Computed values

crystal; symmetry; case; experimental value; functional; calculated minimum vertical band gap [eV]
zinc-blende ZnS; F-43m; -; band gap = 3.6 eV (β, 0 K); mBJ; 3.805
O3-NaCoO2; -; at 7.5 GPa; -; GLLB-SC; 2.660
β-SrBr2; Fm-3m; -; -; GW (G0W0@LDA); 6.604
C; Fd-3m; -0.8% uniaxial strain along [001]; unstrained C (diamond, Fd-3m): smallest direct gap = 7.3 eV (298 K); GW (G0W0@PBE); 7.230
ScAlAs2; P-4m2; -; -; GGA-PBE; 1.265
ZnO; F-43m; +1.5% biaxial strain in the (001) plane; unstrained ZnO (zinc blende, F-43m): band gap = 3.27 eV; PW91; 0.660
zinc-blende CdSe; -; at 1 GPa; CdSe (sphalerite, F-43m) at ambient pressure: band gap = 1.7 eV (300 K, direct); GLLB-SC; 1.502
zinc-blende CdTe; -; at 3 GPa; CdTe (F-43m) at ambient pressure: band gap = 1.5 eV (bulk); GLLB-SC; 1.697
B3 AlP; -; -; smallest direct gap = 3.56 eV (300 K); LDA; 3.059
antifluorite Rb2S; -; -; -; HSE; 3.429
Al2GaN3; Immm; -; Al2GaN3 (alloy, P63mc): band gap = 4.87 eV (film, optical transmittance and reflectance); r²SCAN; 3.595
rock-salt SrSe; Fm-3m; -1.2% biaxial strain in the (001) plane; unstrained SrSe (NaCl structure, Fm-3m): smallest direct gap = 4.47 eV (2 K, at X); HSE; 3.618